Calculated properties

Formula & Symmetry & Case & Theory & Remark & Result & experiment \\
\hline
WTe2 & - & sheet & DFT-r2SCAN & - & E$_{vac}$ − E$_{VBM}$ 4.8 eV & - \\
KLaTi$_2$O$_6$ (potassium lanthanum titanium oxide) & P4/mmm, tetragonal & - & DFT-r2SCAN & doubtful & E$_f$ -3.4 eV per atom & - \\
In$_2$GaP$_3$ (indium gallium phosphide) & P3m1, trigonal & with the lattice vectors of In$_2$GaAs$_3$ & DFT-PBEsol & - & K$_0$ 41 GPa & - \\
Nb (columbium) & Fm-3m, cubic & - & DFT-r2SCAN & - & DOS near E$_F$ (about ±0.2 eV) 1.346 states/eV per atom; ⟨v$_F$⟩ 5.374 10⁵ m/s & - \\
Cu$_3$PBi & P-6m2, hexagonal & - & rev-vdW-DF2 & doubtful: it includes the strain energy of another functional's geometry & E$_f$ 0.3 eV per atom & - \\
FeSi & C2/m & - & DFT-PBE & - & DOS near E$_F$ (about ±0.2 eV) 0.636 states/eV per atom; near-E$_F$ spin polarization -22.23 %; highest spin moment of any atom 1.482 μB; energy difference ΔE with respect to the P213 phase 167.7 meV/atom & - \\
Nb$_4$NiSi (niobium nickel silicide) & P4/mcc, tetragonal & - & DFT-PBE & - & magnetic moment 0.0 μ_B/atom & - \\
LaCrGe$_3$ (lanthanum chromium germanide) & P6$_3$/mmc, hexagonal & - & DFT-PBE & - & DOS near E$_F$ (about ±0.2 eV) 0.384 states/eV per atom; near-E$_F$ spin polarization -47.80 %; highest spin moment of any atom 1.467 μB & ordered moment = 1.22 μB (for Cr, by neutron diffraction) \\